Task: estimate the revPBE result for Y3BAs4 (space group P3m1) (at 8 GPa).
Answer: cell volume per atom 26 Å³/atom

Task: estimate the PBE result for RuCoSi4 (ruthenium cobalt silicide) (space group R-3m).
Answer: unit-cell parameter a 3.758 Å, c 20.55 Å, calculated density 5.398 g/cm3 and average nearest-neighbor distance ⟨d_NN⟩ 2.324 Å

Task: estimate the r2SCAN result for SrMnSO2 (space group P4/mmm) (remark: doubtful: it includes the strain energy of another functional's geometry).
Answer: E_f -1.8 eV per atom

Q: What does PBEsol give for HfSiO4 (space group Cmmm) (at 4.5 GPa)?
A: The distance from Si to its farthest first-shell neighbor is 1.867 Å and the change in cell volume is -1.668 %.

Task: estimate the PET-OMat-S+D3(BJ) (machine-learned potential) result for HgZnSTe (space group Pmm2) (-0.8% biaxial strain in the (001) plane).
Answer: cell volume per atom 27 Å³/atom

When TiO2 (Pbcn) is measured, the band gap is 3.18 eV (powder, nanostructure, valence-loss EELS and UV-VIS diffuse reflectance).
Q: What does HSEsol give for TiO2-II (space group Pbcn) (-1.5% biaxial strain in the (001) plane, other dimensions held)?
A: The calculated electronic band gap is 4.1 eV.

Q: What does SCAN give for Tl2CrMnCl6 (thallium chromium manganese chloride) (space group P4/mmm) (-3% uniaxial strain along [100])?
A: The density of electronic states g(E) within roughly 0.2 eV on either side of the Fermi level is 0.090 states/eV per atom, the spin polarisation of the electronic states near the Fermi level is 100 % and the largest atomic spin magnetic moment is 4.533 μB.

Q: What does SevenNet-l3i5 (machine-learned potential) give for Co3NiSi8 (cobalt nickel silicide) (space group Pmmm)?
A: The cell volume per atom is 13 Å³/atom.

Q: What does PET-OMAD-S (machine-learned potential) give for ZrSi2CGe2 (space group P3m1)?
A: The E_f is 0.1 eV per atom.

Task: estimate the CHGNet 0.3.0 (machine-learned potential) result for spinel CdIn2O4 (space group Fd-3m) (+1.5% uniaxial strain along [110], other dimensions held).
Answer: strain energy 1.570 meV per atom and uniaxial stress (tension positive) 2.276 GPa

Q: What does PBE give for the Li-Pb-Sn compound Li2PbSn (space group P4/mmm) (-3% uniaxial strain along [110]) (remark: doubtful: the k-mesh, or the interpolation on it, may be too coarse)?
A: The density of electronic states g(E) within roughly 0.2 eV on either side of the Fermi level is 0.391 states/eV per atom and the mean carrier speed at the Fermi energy is 9.554 10⁵ m/s.

Q: What does PET-OMAD-S+D3(BJ) (machine-learned potential) give for NaSrIn3P4 (sodium strontium indium phosphide) (space group P-43m)?
A: The G_H is 12.81 GPa, the VRH-averaged elastic modulus E is 35.59 GPa, the c11 is 76.63 GPa, the c12 is 41.76 GPa, the c44 is 10.41 GPa and the Hill-averaged Poisson ratio is 0.389.

Q: What does PBEsol give for a sheet of InS (+1.5% uniaxial strain along a shortest lattice vector)?
A: The calculated minimum vertical band gap is 1.908 eV.

Q: What does r2SCAN give for ordered Si0.5Ge0.5 (space group Cm) (remark: doubtful: it includes the strain energy of another functional's geometry)?
A: The E_f is 0.0 eV per atom.

Task: estimate the PBEsol result for Ga4AlP2Sb3 (space group R3m) (on the lattice of Ga4AlAs2Sb3).
Answer: calculated electronic band gap 0.0 eV

Task: estimate the PBE result for the Mn-Fe-Co-Pd compound MnFeCo3Pd3 (space group P4mm) (+1.6% biaxial strain in the (001) plane, other dimensions held).
Answer: average nearest-neighbor distance ⟨d_NN⟩ 2.543 Å, shortest Mn nearest-neighbour distance 2.675 Å and distance from Mn to its farthest first-shell neighbor 2.835 Å

Task: estimate the PBEsol result for a two-dimensional structure of MoTe2 (molybdenum telluride).
Answer: VBM depth below vacuum 4.9 eV

Task: estimate the PBE+U result for NaLiMn3O7 (sodium lithium manganese oxide) (space group Fmmm).
Answer: net magnetization 0.8 μB per atom

Task: estimate the SevenNet-l3i5 (machine-learned potential) result for Ba2TiPbO6 (barium titanium lead oxide) (space group Amm2) (+2.4% biaxial strain in the (100) plane).
Answer: cell volume per atom 16 Å³/atom

As measured, Ni (Fm-3m) has an ordered moment of 0.62 μB (for Ni, neutron scattering).
Task: estimate the LDA result for Ni (space group I4/mmm).
Answer: largest atomic spin magnetic moment 0.000 μB

Measurements on unstrained C (Fd-3m) find a volume of 5.67 Å³/atom (293 K, diffraction).
Task: estimate the PBEsol result for cubic diamond (C) (-1% biaxial strain in the (001) plane).
Answer: cell volume per atom 6 Å³/atom

Q: What does r2SCAN give for YScIn2N4 (yttrium scandium indium nitride) (space group Cm)?
A: The calculated minimum vertical band gap is 1.718 eV.

Q: What does vdW-DF2 give for BaSrCr2O6 (barium strontium chromium oxide) (space group Fm-3m) (+1% biaxial strain in the (001) plane)?
A: The net magnetization is 0.0 μB per atom.

Q: What does PBE give for MnSe2 (manganese selenide) (space group Pa-3)?
A: The calculated electronic band gap is 0.0 eV.

Task: estimate the PBE result for the Ru-Co-Al compound RuCoAl2 (space group P4mm).
Answer: calculated density 6.990 g/cm3, average nearest-neighbor distance ⟨d_NN⟩ 2.535 Å, unit-cell parameter a 2.944 Å, c 17.60 Å and average distance from the Co site to its 14 nearest neighbors 2.692 Å

Q: What does PBEsol give for LaNi2Ge2 (lanthanum nickel germanide) (space group I4/mmm)?
A: The cell volume per atom is 17 Å³/atom.

Q: What does LDA give for ordered Mg0.5Zn0.5Se (space group P6_3mc)?
A: The calculated electronic band gap is 1.5 eV.

As measured, FeZn13 (C2/m) has a volume of 14.66 Å³/atom (293 K, diffraction).
Q: What does PET-OMat-S (machine-learned potential) give for the Fe-Zn compound FeZn13 (space group C2/m)?
A: The cell volume per atom is 15 Å³/atom.

Task: estimate the r2SCAN result for ZrVCSi (space group R3m).
Answer: calculated density 5.441 g/cm3, average nearest-neighbor distance ⟨d_NN⟩ 2.259 Å, unit-cell parameter a 3.144 Å, c 19.50 Å and average distance from the V site to its 3 nearest neighbors 2.074 Å

Task: estimate the revPBE+D3 result for ordered Sn0.5Si0.5O2 (space group P2_1) (remark: doubtful: it includes the strain energy of another functional's geometry).
Answer: E_f -1.9 eV per atom

Task: estimate the MACE-MPA-0 (machine-learned potential) result for MnFePtCo5 (space group Pmmm).
Answer: cell volume per atom 12 Å³/atom

Task: estimate the PBEsol result for ordered Pd2Ge0.5Si0.5 (space group P-6) (-1% biaxial strain in the (0001) plane).
Answer: unit-cell parameter a 6.498 Å, c 7.038 Å, calculated density 10.19 g/cm3, average nearest-neighbor distance ⟨d_NN⟩ 2.472 Å, shortest Si nearest-neighbour distance 2.428 Å and distance from Si to its farthest first-shell neighbor 2.567 Å